Computed values

* Ba2LaIrO6 (space group R-3), -1.2% biaxial strain in the (0001) plane: rSCAN net magnetic moment 0.20 μB per atom
* Cs2TiPAs (space group Immm): PBE net magnetic moment 0.16 μB per atom
* Mn5Co4Ni (space group P4/mmm): PBEsol net magnetic moment 2.06 μB per atom
* Mn5B2Si (space group I4/mcm): PBE net magnetic moment 0.96 μB per atom [measured: saturation moment per atom = 0.7664 μB (polycrystal, 5 K, SQUID magnetometry)]